| Formula | Symmetry | Case | observed | Theory | Remark | Highest Γ-point phonon frequency [1/cm] |
|---|---|---|---|---|---|---|
| LaBiAl2O6 | I-42m | - | - | SevenNet-l3i5 (machine-learned potential) | without LO-TO splitting | 717 |
| wurtzite silicon carbide | - | -1.5% (0001) biaxial strain | unstrained SiC (3C (zinc blende), F-43m): highest zone-centre phonon 797.5 cm⁻¹ (292 K, FTIR reflectance) | r²SCAN | without LO-TO splitting | 861 |
| potassium trifluorostannate(II) | Pm-3m | - | - | PBE | without LO-TO splitting | 122 |
| In4Se3S | Pm-3m | uniaxial ε_[111] = +3%, ε_⊥ = 0 | - | r²SCAN | without LO-TO splitting | 142 |
| PdNiGeSi | P4mm | - | - | PBEsol | without LO-TO splitting | 294 |
| Ga6Al2NP7 | Pm | - | - | MACE-MPA-0+D3(BJ) (machine-learned potential) | without LO-TO splitting | 486 |
| RbNaSe | F-43m | - | - | r²SCAN | without LO-TO splitting | 124 |
| hafnium orthosilicate | Cmmm | +0.75% [001] uniaxial strain | unstrained HfSiO4 (I41/amd): highest zone-centre phonon 1022 cm⁻¹ (powder, Raman spectroscopy) | PBE | without LO-TO splitting | 830 |
| YPaO4 | I41/amd | +4.5% biaxial strain in the (001) plane, other dimensions held | - | PBEsol | without LO-TO splitting | 603 |
| Sn2ZrTiO6 | Pmm2 | - | - | MACE-MPA-0 (machine-learned potential) | doubtful: it relaxed to a cell whose proportions differ from the given one's by over 8%; without LO-TO splitting | 792 |
| WNiAl2 | Fm-3m | - | - | MACE-MPA-0 (machine-learned potential) | without LO-TO splitting | 322 |
| Sc3InAl2N6 | P4mm | +1.6% biaxial strain in (001), no Poisson relaxation | - | PET-MAD-S 1.6 (machine-learned potential) | without LO-TO splitting | 810 |